Calculated properties

* tetragonal EuIrGe3 [I4mm, tetragonal]: BEEF-vdW formation energy -0.5 eV/atom
* alpha-manganese arsenide [P63/mmc, hexagonal]: vdW-DF2 formation energy -0.1 eV/atom [experiment: formation enthalpy -14 kcal/mol, or -0.304 eV/atom (298 K)]
* tetragonal CeRu2Si2 [I4/mmm, tetragonal]: vdW-DF-cx formation energy -0.8 eV/atom
* monoclinic K3Ta2AsSe11 [Cc, monoclinic]: optB88-vdW formation energy -0.8 eV/atom
* trigonal lead germanate (Pb5Ge3O11) [P3, trigonal]: r²SCAN, corrected for spin-orbit coupling formation energy -1.5 eV/atom
* monoclinic sodium hexatitanate (Na2Ti6O13) [C2/m, monoclinic]: RPBE formation energy -2.8 eV/atom [experiment: formation enthalpy -6320 kJ/mol, or -3.12 eV/atom (powder, 298.15 K, hydrofluoric acid solution calorimetry)]
* AlB2-type scandium diboride: rVV10 formation energy -0.8 eV/atom [experiment: formation enthalpy -307 kJ/mol (AlB2 type, solution calorimetry)]
* monoclinic cadmium metasilicate (CdSiO3) [P21/c, monoclinic]: vdW-DF3-opt2 formation energy -2.3 eV/atom [experiment: formation enthalpy -1189 kJ/mol, or -2.465 eV/atom (monoclinic, 298 K)]
* orthorhombic Ba2YInSe5 [Cmc21, orthorhombic]: vdW-DF-cx formation energy -1.7 eV/atom
* Heusler Rh2CuSn [Fm-3m]: vdW-DF2 formation energy -0.2 eV/atom
* FeB-type hafnium monosilicide: r²SCAN0 formation energy -0.9 eV/atom [experiment: formation enthalpy -142 kJ/mol (298 K)]
* orthorhombic K4Nb2S11 [Pca21, orthorhombic]: r²SCAN+D3 formation energy -1.1 eV/atom
* tetragonal cerium dicarbide [I4/mmm, tetragonal]: RPBE formation energy -0.2 eV/atom [experiment: formation enthalpy -97.1 kJ/mol, or -0.335 eV/atom (tetragonal, 298 K)]
* cubic calcium zirconate [Pm-3m, cubic]: PBE formation energy -3.1 eV/atom [experiment: CaZrO3 (perovskite, Pnma): formation enthalpy -1766.9 kJ/mol, or -3.6625 eV/atom (298.15 K)]
* HoIr [Pm-3m]: revPBE formation energy -0.8 eV/atom [experiment: formation enthalpy -0.836 eV/atom (298 K, high temperature calorimetry)]
* rock-salt magnesium sulfide: rVV10 formation energy -1.5 eV/atom [experiment: formation enthalpy -346 kJ/mol (298.15 K)]
* monoclinic Cu6Sn5: PBEsol formation energy 0.0 eV/atom [experiment: formation enthalpy -77.4 kJ/mol, or -0.07293 eV/atom (η', 298 K)]
* triclinic niobium pentaiodide (NbI5) [P-1, triclinic]: r²SCAN+D4 formation energy -0.5 eV/atom [experiment: NbI5 (phase not stated): formation enthalpy -268.6 kJ/mol (298 K)]
* NaCl-type hafnium carbide: OFR2 formation energy -1.1 eV/atom [experiment: formation enthalpy -218.8 kJ/mol]
* Mn3Si [Fm-3m]: MACE-MPA-0 (a learned potential that was trained on PBE), at its own relaxed structure and not DFT's formation energy -0.3 eV/atom [experiment: formation enthalpy -103 kJ/mol (298 K)]
* orthorhombic lithium gallium selenide (LiGaSe2) [Pna21, orthorhombic]: PBE0 formation energy -1.1 eV/atom
* pyrite-type SiP2 [Pa-3]: r²SCAN0 formation energy -0.1 eV/atom
* wurtzite GaN [P63mc]: r²SCAN-L formation energy -0.6 eV/atom [experiment: formation enthalpy -130 kJ/mol (a quantity whose measured values have been debated)]
* rock-salt KCl [Fm-3m]: r²SCAN0 formation energy -2.3 eV/atom [experiment: formation enthalpy -435.9 kJ/mol (sylvite, 298 K)]
* cubic CeRh3 [Pm-3m, cubic]: vdW-DF-cx formation energy -0.6 eV/atom
* rhombohedral silver orthoperiodate (Ag5IO6) [R-3c, rhombohedral]: r²SCAN, corrected for spin-orbit coupling formation energy -0.3 eV/atom
* boron sulfide-I: RPBE (remark: it relaxed far from the starting structure) formation energy -0.5 eV/atom [experiment: formation enthalpy -252.3 kJ/mol (monoclinic, 298 K)]
* Rb2Zn3(SeO3)4 [P21/c]: vdW-DF3-opt2 formation energy -1.3 eV/atom
* CuInTe2 [I-42d]: PBE formation energy -0.3 eV/atom [experiment: formation enthalpy -107.1 kJ/mol]
* rutile iron(II) fluoride [P42/mnm, tetragonal]: HSE06 formation energy -2.6 eV/atom [experiment: formation enthalpy -711.6 kJ/mol (298 K)]
* rock-salt RbF [Fm-3m]: MS2 formation energy -2.6 eV/atom [experiment: formation enthalpy -549 kJ/mol, or -2.85 eV/atom (298 K)]
* monoclinic tetrahydroxydiboron (H4B2O4) [P21/c, monoclinic]: r²SCAN+rVV10 formation energy -1.4 eV/atom [experiment: H4B2O4 (phase not stated): formation enthalpy -335.6 kcal/mol (single crystal, 298 K, reaction calorimetry)]